DFT results

crystal, space group, case, observed, method, remark, result
AuI, P42/ncm, "sheet, 3 layers", -, PBE+D3(BJ), -, calculated electronic band gap 1.4 eV
tetragonal ordered WGe0.4Si1.6, "I4mm, #107", "Nb(W) (site 5 of 5), Nb doping level: 10%", -, PW91, -, mean density of states in a window of roughly ±0.4 eV centred on E_F 0.187 states/eV per atom
antiperovskite Rb3AuO, Pm-3m, -, -, PBE, doubtful: the gap is so narrow that the bands may be crossed or inverted, calculated electronic band gap 0.1 eV
Hf2TiC3, Immm, "(001) surface, 14.3 Å film", -, PBEsol, -, mean nearest-neighbour (NN) spacing 2.197 Å; slab thickness d between the centres of the outermost atoms 12.53 Å; smallest interatomic separation 2.134 Å
tetragonal molybdenum(VI) oxide (MoO3), "P4/nmm, #129", -, "MoO3 (orthorhombic MoO3 type, Pnma): formation enthalpy -180.3 kcal/mol (298 K)", PBE, -, formation energy per atom -2.0 eV atom⁻¹
gold monoselenide (AuSe), -, "film, in (010) orientation,, ~8 Å thick, outermost Au replaced by Ag", -, PBEsol, -, electron affinity χ 4.4 eV
orthorhombic thorium chromium boride ThCr2B6, "Immm, #71", -, -, r2SCAN, -, formation energy per atom -0.6 eV atom⁻¹
Pd, Fm-3m, "(111) surface, 11.4 Å film", work function 5.55 eV ((111) face), PBE, -, E_vac − E_F 5.2 eV